Simulation summary

Formula & Space group & System & observed & Theory & Remark & Result \\
\hline
tetragonal MgHg2 & I4/mmm & (100) facet, 9.8 Å film & - & DFT (PBE) & - & work function 3.9 eV \\
orthorhombic Nb2TiC3 & Immm & - & - & PET-OMat-S (machine-learned potential) & - & bulk modulus 278 GPa \\
HgAlInTe4 & C2 & - & - & DFT (PBEsol) & - & volume 33 Å³ per atom \\
monoclinic Na6Cl5Br & C2/m & neutral bromine antisite on the chlorine site (site 1 of 3), 36-atom cell, from the pure elements & - & SevenNet-l3i5 (machine-learned potential) & - & formation energy 0.4 eV \\
orthorhombic SiGeO4 & C2221 & (110) facet, 5.0 Å film & - & DFT (PBEsol) & - & mean distance to the nearest neighbour 1.672 Å; distance between the film's outermost nuclei 2.375 Å; shortest distance between two atoms 1.637 Å \\
rock salt lead monotelluride & - & substitutional indium impurity at the lead site, 1 in 16 & - & DFT (PBEsol) & doubtful & net spin moment of the cell 0.494 μB; largest spin moment on one atom 0.085 μB \\
orthorhombic La2S3 (dilanthanum trisulfide) & Pnma & - & formation enthalpy -1184 kJ/mol, or -2.454 eV per atom & MACE-MPA-0 (machine-learned potential) & - & formation energy -2.2 eV per atom \\
MgMn6Sn6 & P6/mmm & - & - & r2SCAN meta-GGA & - & volume 19 Å³ per atom \\
CaMg3F8 & Pm-3m & - & - & DFT (PBE) & - & formation energy -3.5 eV per atom \\
rutile tin(IV) oxide & - & neutral oxygen vacancy defect, 24-atom cell, O-rich & - & DFT (PBE) & doubtful: it includes the strain energy of another functional's geometry & formation energy 3.9 eV \\
6H-carborundum & - & substitutional antimony impurity at the silicon site (site 1 of 3), 16.7% Sb & undoped SiC (6H, P63mc): band gap 3.0 eV (300 K) & DFT (PBE) & - & calculated widest gap near the Fermi level 0.554 eV; calculated gap between filled and empty levels 0.421 eV \\
trigonal InAl2N2P & P3m1 & substitutional carbon impurity at the nitrogen site (next to 1 Al), 1 in 8 & - & r2SCAN meta-GGA & - & lattice constant a 3.451 Å; lattice constant c 8.853 Å; mean distance from the doped site to its nearest neighbour 1.902 Å; change in volume per atom -0.081 % \\